r2SCAN+SOC predicts that Ti2MoAl3 in Cmmm has an E<sub>f</sub> of -0.39 eV atom⁻¹.
WC gives Ti6Ge2Si in P-62m a DOS near E<sub>F</sub> (about ±0.2 eV) of 0.553 states/eV per atom.
PBEsol predicts that Y<sub>2</sub>Sc<sub>2</sub>As<sub>3</sub>S in Cmmm, orthorhombic has a v<sub>L</sub> (polycrystal) of 5.714 km s⁻¹, a transverse wave speed c<sub>T</sub> in a polycrystalline solid of 3.399 km s⁻¹ and a Debye temperature from elastic constants of 404.3 K.
r2SCAN predicts that Zr6Al2GaC3 in C2/m (-3% biaxial strain in the (001) plane, other dimensions held) has a frequency of the lowest Γ-point optical mode (negative values denote imaginary frequencies) of 96.41 cm^-1.
PBEsol predicts that Sc3ZnC in P63/m has a DOS near E<sub>F</sub> (about ±0.2 eV) of 0.721 states/eV per atom, a second-order elastic constant C<sub>11</sub> of 134.4 GPa, a second-order elastic constant C<sub>12</sub> of 64.37 GPa, a second-order elastic constant C<sub>13</sub> of 35.91 GPa, a second-order elastic constant C<sub>33</sub> of 44.94 GPa and a second-order elastic constant C<sub>44</sub> of -1.41 GPa.
r2SCAN+SOC gives Mg<sub>4</sub>IrCu in I422, tetragonal (under 10 GPa pressure) an average volume per atom of 16.1 Å³/atom.
PET-MAD-S 1.6 (machine-learned potential) gives Ga<sub>2</sub>BP<sub>3</sub> in Imm2, orthorhombic an E<sub>f</sub> of -0.38 eV atom⁻¹.
PET-OMat-S (machine-learned potential) gives LaCo<sub>4</sub>Al<sub>3</sub> in R-3m, rhombohedral a bulk modulus of 104 GPa.
PBEsol predicts that MoAs2 in C2/m (at 5 GPa) has an average volume per atom of 16.1 Å³/atom. When MoAs2 (C2) at ambient pressure is measured, the volume is 16.77 Å³/atom (diffraction).
rVV10 gives HfZr<sub>3</sub>F<sub>8</sub> in R3m, rhombohedral a second-order elastic constant C<sub>13</sub> of 21.21 GPa, a second-order elastic constant C<sub>33</sub> of 45.35 GPa, a second-order elastic constant C<sub>44</sub> of 15.43 GPa and a ν<sub>H</sub> of 0.221.
PBEsol predicts that TiPdAu in I4mm (-1% biaxial strain in the (110) plane) (remark: without LO-TO splitting) has a maximum zone-center phonon frequency (no LO-TO splitting) of 227 cm^-1.
PBEsol predicts that TiTaMg<sub>2</sub> in P4/mmm, tetragonal (remark: without LO-TO splitting) has a maximum zone-center phonon frequency (no LO-TO splitting) of 270 cm^-1.
HSE06 predicts that Ca<sub>2</sub>AuNi<sub>2</sub> in Immm, orthorhombic (in the Ca<sub>2</sub>RhNi<sub>2</sub> lattice) has a calculated band gap of 0.00 eV.
r2SCAN predicts that La5AgS8 in F-43m has a density of 4.134 g/cm3, an avg. NN distance r<sub>NN</sub> of 2.779 Å, a lattice parameter a of 11.94 Å and an average La-site bond length (first coordination sphere) of 2.878 Å.
HSE06 gives Y2SSe2 in Immm (-1.5% biaxial strain in the (100) plane) a calculated min. direct gap of 2.413 eV.
r2SCAN+D3(BJ) gives CdAt2 in R-3m (at 2 GPa) (remark: without LO-TO splitting) a maximum zone-center phonon frequency (no LO-TO splitting) of 129 cm^-1.
HSE03 gives MgAgScTe<sub>3</sub> in Cm, monoclinic an average volume per atom of 34.3 Å³/atom.
r2SCAN predicts that In3Se2S2 in C2/m (-4.5% biaxial strain in the (001) plane) has a DOS near E<sub>F</sub> (about ±0.2 eV) of 0.185 states/eV per atom, a strain energy per atom of 34.67 meV/atom and a mean in-plane stress (negative in compression) of -5.387 GPa.
r2SCAN+D3(BJ) predicts that Ti3S3Se2Te in R3 (at 1.5 GPa) has a frequency of the lowest Γ-point optical mode (negative values denote imaginary frequencies) of 106.5 cm^-1.
r2SCAN predicts that InGa2AlAs4 in Pmm2 has an average volume per atom of 24.1 Å³/atom.
PBEsol predicts that Mg<sub>4</sub>Cu<sub>2</sub>In in R-3m, rhombohedral has an average volume per atom of 18.4 Å³/atom.
PBEsol gives Mg<sub>4</sub>PtCu in I422, tetragonal a Voigt–Reuss–Hill shear modulus of 29.68 GPa, a Young's modulus (Voigt–Reuss–Hill average) of 78.26 GPa, a second-order elastic constant C<sub>11</sub> of 95.66 GPa, a second-order elastic constant C<sub>12</sub> of 75.20 GPa, a second-order elastic constant C<sub>13</sub> of 41.52 GPa and a second-order elastic constant C<sub>33</sub> of 139.4 GPa.
PET-OMAD-S (machine-learned potential) predicts that GaAl<sub>3</sub>As<sub>2</sub>PSb in Pm, monoclinic ((001)-plane biaxial strain: -0.5%) (remark: without LO-TO splitting) has a maximum zone-center phonon frequency (no LO-TO splitting) of 399 cm^-1.
HSE06 predicts that Ga<sub>3</sub>AlN<sub>2</sub>P<sub>2</sub> in Cm, monoclinic (uniaxial strain ∥ [010]: -0.75%) has an average volume per atom of 15.2 Å³/atom.
HSEsol predicts that IrN<sub>2</sub> in Pnnm, orthorhombic has a calculated band gap of 0.00 eV.
HSE06 predicts that CoCuGa<sub>2</sub> in I-4m2, tetragonal has an E<sub>f</sub> of 0.00 eV atom⁻¹.
r2SCAN gives ScIn<sub>4</sub>N<sub>5</sub> in I4/m, tetragonal a frequency of the lowest Γ-point optical mode (negative values denote imaginary frequencies) of 141.5 cm^-1.
HISS+SOC predicts that La<sub>4</sub>As in Pm-3m, cubic has a calculated band gap of 0.00 eV.
r2SCAN gives Mn<sub>3</sub>W<sub>3</sub>Si<sub>2</sub> in R32, rhombohedral a transverse wave speed c<sub>T</sub> in a polycrystalline solid of 3.263 km s⁻¹ and a Debye temperature from elastic constants of 463.6 K.
r2SCAN gives ZnInAlSe<sub>2</sub>S<sub>2</sub> in C2, monoclinic a max. Γ phonon freq. (computed cell) of 438.0 cm^-1 and an excess enthalpy over a mechanical mixture of I-4 ZnInAlS<sub>4</sub> and I-4 ZnInAlSe<sub>4</sub> of 4.066 meV/atom.
r2SCAN+D3(BJ) predicts that TeSe2 in C2 (remark: doubtful) has a lattice parameter a of 7.635 Å.
WC gives W<sub>3</sub>Nb in Cmcm, orthorhombic a DOS near E<sub>F</sub> (about ±0.2 eV) of 0.361 states/eV per atom.